Simulation summary

K2Zr2O5 [Pnna, No. 52] / r2SCAN+U / elastic shear modulus 43 GPa / elastic modulus (E) 110 GPa
BCAO (BaCo2(AsO4)2) [R-3, No. 148] / r²SCAN / volume 13 Å^3/atom [observed: volume 13.08 Å³/atom (293 K, diffraction)]
FeSi-type RuSi [P213] / HSE06 / E_f -0.9 eV per atom [observed: RuSi (phase not stated): formation enthalpy -84.5 kJ/mol (298 K)]
Ca(PF6)2 [P-4m2] / r2SCAN+rVV10 / volume 13 Å^3/atom
HfCo2B2 [I4/mmm, No. 139] / r²SCAN / bulk elastic modulus 262 GPa
ScHf3N4 [R-3m, No. 166] / r²SCAN / elastic shear modulus 174 GPa / elastic modulus (E) 428 GPa
Sr2RhNbO6 [R-3, No. 148] / HSE06 / calculated lowest direct bandgap 2.92 eV
C3O6N8 [P21212] / r2SCAN+D4 / mass density 1.95 g/cc / energy relative to the most stable decomposition products 931 meV per atom
MgCrF6 [R-3, No. 148] / r2SCANh / volume 12 Å^3/atom [observed: volume 12.29 Å³/atom (diffraction)]
NaCaP3O9 [P-1, No. 2] / HSE06 / calculated lowest direct bandgap 7.67 eV
CuSbSe [Pbcn, No. 60] / r²SCAN / E_f -0.2 eV per atom
Sc3InS6 [I4_1/amd, No. 141] / r2SCAN+rVV10 / magnetic moment per atom 0.0 Bohr magnetons per atom
(011)-oriented Mo2CoB2 surface [Immm, No. 71], spin polarisation off / r²SCAN / vacuum work function 4.4 eV
KTl2ScF6 [Fm-3m] / HSE06 / calculated lowest direct bandgap 5.99 eV
K2NiF4-type barium orthostannate / DD-RSH-CAM with spin-orbit coupling / calculated Eg 5.7 eV
PdCr2O6 [P4_2/mnm, No. 136] / r2SCAN+U / largest local moment 1.85 Bohr magnetons / μ0M 0.53 T / magnitude of the spin polarization at the Fermi level 100 % / energy change from FM to the most stable non-FM ordering 4 meV per magnetic atom
Ag2SiS3 [P2_1/c, No. 14] / a photovoltaic cell's simulation (drift-diffusion, with HSE06's gap and AMSET on r2SCAN's bands) / monochromatic cell efficiency η at 520 nm 0.00 %
V3AsN [Cmcm, No. 63] / r²SCAN / largest local moment 0.93 Bohr magnetons / μ0M 0.00 T / magnitude of the spin polarization at the Fermi level 0.00 % / energy change from FM to the most stable non-FM ordering -15 meV per magnetic atom
TlCrO3 [Pnma] / r2SCAN+U / E_f -1.6 eV per atom
Y3IrGe3 [C2/m, No. 12] / r²SCAN / elastic shear modulus 57 GPa / elastic modulus (E) 144 GPa
K2GeOS2 [P21/c] / r²SCAN / mass density 2.58 g/cc / energy relative to the most stable decomposition products -9 meV per atom / cohesive energy per atom 3.81 eV per atom
Al4SiC4 [Pnma, No. 62] / the Wannier-Mott model (on r2SCAN's masses and permittivity) (remark: by the Wannier-Mott model) / calculated exciton binding energy included in the optical gap 0.07 eV
strontium tellurite (SrTeO3) [P2_1/m, No. 11] / r²SCAN / E_f -2.1 eV per atom
Co21Ga2B6 [Fm-3m] / r²SCAN / E_f -0.1 eV per atom